Benchmark for Al(OH)2I·2H2O (C2/c)

Volume. Calculations give 11.76 Å³/atom with r2SCAN+rVV10. Experiment gives 12.00 Å³/atom (296 K, diffraction).